Q: What does r²SCAN+rVV10 give for chalcopyrite ZnSnP2 (space group I-42d)?
A: The low-frequency dielectric constant is 12.7.
As measured, it has a static permittivity of 10 (chalcopyrite, 300 K).

Q: What does r²SCAN, corrected for spin-orbit coupling give for BeTe (space group F-43m)?
A: The calculated band-gap energy is 2.09 eV.
In the lab, it shows a band gap of 2.8 eV (zinc blende, 300 K, indirect, optical reflection).

Q: What does optB86b-vdW give for InI (space group Cmcm)?
A: The V/N is 36.5 A^3/atom.
When it is measured, the volume is 37.35 Å³/atom (diffraction).

Q: What does HSE06+D3 give for Tl4PbTe3 (space group I4/mcm)?
A: The calculated min. direct gap is 0.16 eV.
As measured, it has a band gap of 0.19 eV (tetragonal, single crystal, ellipsometry / UV-vis diffuse reflectance).

Task: estimate the r²SCAN0 result for RbBiGeS4 (space group P21/c).
Answer: calculated min. direct gap 3.89 eV

Task: estimate the vdW-DF-cx result for perovskite sodium manganese trifluoride.
Answer: C33 87.1 GPa, C44 21.2 GPa and C66 26.6 GPa

Task: estimate the BEEF-vdW result for post-perovskite CaPtO₃.
Answer: aggregate shear modulus 67.0 GPa, Young's modulus (isotropic average) 173 GPa, effective isotropic Poisson ratio 0.289, C11 307 GPa, C12 76.5 GPa and C13 47.6 GPa

Task: estimate the r²SCAN result for rhombohedral potassium metaborate (space group #167).
Answer: cell parameter a 12.746 Å and c lattice constant 7.236 Å
Measurements on it find a = 12.77, c = 7.35 Å.

Q: What does PBE give for LuNi (space group Pnma)?
A: The V/N is 19.0 A^3/atom.

Q: What does RPBE give for cubic lithium zinc phosphide (space group #216)?
A: The E_f is -0.55 eV atom⁻¹.

Q: What does r²SCAN, corrected for spin-orbit coupling give for matlockite-type lead fluorobromide?
A: The E_f is -1.74 eV atom⁻¹.

Q: What does B3LYP give for alpha-zirconium?
A: The C33 is 166 GPa, the C44 is 47.1 GPa and the C66 is 51.0 GPa.
Measurements on it find a C33 of 164.8 GPa (single crystal, ultrasonic), a C44 of 32.07 GPa (single crystal, 300 K) and a C66 of 43.2 GPa (α, single crystal, 73 K).

Task: estimate the PBE0 result for B1 barium selenide.
Answer: aggregate shear modulus 22.7 GPa, Young's modulus (isotropic average) 56.9 GPa, effective isotropic Poisson ratio 0.252, C11 85.9 GPa, C12 14.5 GPa and C13 14.5 GPa

Q: What does optB88-vdW give for scheelite-type PbWO4 (space group I41/a)?
A: The aggregate shear modulus is 26.5 GPa, the Young's modulus (isotropic average) is 71.0 GPa, the effective isotropic Poisson ratio is 0.338, the C11 is 112 GPa, the C12 is 68.5 GPa and the C13 is 52.4 GPa.

Q: What does SCAN give for cubic silicon hexaboride (space group #221)?
A: The cell parameter a is 4.116 Å.
In the lab, it shows a = 4.13 Å (diffraction).

Q: What does HSE06+D3 give for Be4B (space group P4/nmm)?
A: The aggregate shear modulus is 177 GPa, the Young's modulus (isotropic average) is 382 GPa, the effective isotropic Poisson ratio is 0.0798, the C11 is 424 GPa, the C12 is -20.7 GPa and the C13 is 51.2 GPa.
When it is measured, the shear modulus is 135 GPa (ceramic, contains BeO and BeB2 impurities and some porosity) and the Poisson's ratio is 0.094 (ceramic, 1.5% voids).

Task: estimate the PET-MAD (a learned potential that was trained on r²SCAN), at its own relaxed structure and not DFT's result for ZB indium phosphide.
Answer: E_f -0.37 eV atom⁻¹
In experiments on it, the formation enthalpy is -22 kcal/mol.

Task: estimate the PBEsol result for B1 lead telluride.
Answer: low-frequency dielectric constant 193.0
In the lab, PbTe (Fm-3m) shows a static permittivity of 428 (298 K).

Task: estimate the r²SCAN+D4 result for gamma'-molybdenum monocarbide (space group #194).
Answer: B0 354 GPa

Q: What does HSE06+D3 give for cubic europium hexaboride (space group #221)?
A: The E_f is -0.53 eV atom⁻¹.

Q: What does LDA give for CaB3O3(OH)5·4H2O (space group P21/c)?
A: The E_f is -1.86 eV atom⁻¹.

Task: estimate the G0W0 from r²SCAN result for tetragonal CsPb₂Br₅ (on the r2SCAN+rVV10 structure).
Answer: calculated band-gap energy 4.85 eV
When CsPb2Br5 (I4/mcm) is measured, the optical gap is 3.8 eV (powder, diffuse reflectance onset).

Task: estimate the PBE0 result for blythite (Mn₅Si₃O₁₂).
Answer: calculated min. direct gap 3.62 eV

Task: estimate the optB88-vdW result for scheelite calcium tungstate.
Answer: C33 131 GPa, C44 32.9 GPa and C66 40.0 GPa
As measured, it has a C33 of 125 GPa (scheelite, single crystal, 298 K), a C44 of 33.61 GPa (300 K, ultrasound velocities) and a C66 of 47.7 GPa (4.2 K, ultrasound velocities).

Q: What does PBE give for rock-salt lithium bromide?
A: The V/N is 20.9 A^3/atom.
Experimentally, it has a volume of 20.81 Å³/atom (diffraction).

Task: estimate the BLYP result for β-gallium oxide (space group #12).
Answer: E_f -1.83 eV atom⁻¹
As measured, it has a formation enthalpy of -1080 kJ/mol (298 K).

Q: What does BLYP give for palmierite-type barium orthovanadate (remark: without LO-TO splitting)?
A: The maximum zone-center phonon frequency (no LO-TO splitting) is 827 cm-1.

Q: What does PET-MAD (a learned potential that was trained on r²SCAN), at its own relaxed structure and not DFT's give for cotunnite-type SrH2 (space group Pnma)?
A: The E_f is -0.67 eV atom⁻¹.
Measurements on it find a formation enthalpy of -42.3 kcal/mol, or -0.611 eV/atom (distorted PbCl2 type).

Task: estimate the LDA result for rock-salt magnesium sulfide (remark: of the electrons alone, at long wavelengths).
Answer: real part of the refractive index 2.36 and linear birefringence 0.000
Experimentally, it has a refractive index of 2.271 (at 589 nm, 298 K).

Task: estimate the HSE06+D3 result for rhombohedral perovskite praseodymium aluminate.
Answer: V/N 10.4 A^3/atom
Experiment gives it a volume of 10.78 Å³/atom (diffraction).

Q: What does HSE06 give for FeB-type titanium monosilicide (space group #62)?
A: The V/N is 14.5 A^3/atom.

Task: estimate the r²SCAN result for BaY2ZnO5 (space group Pnma).
Answer: E_f -3.16 eV atom⁻¹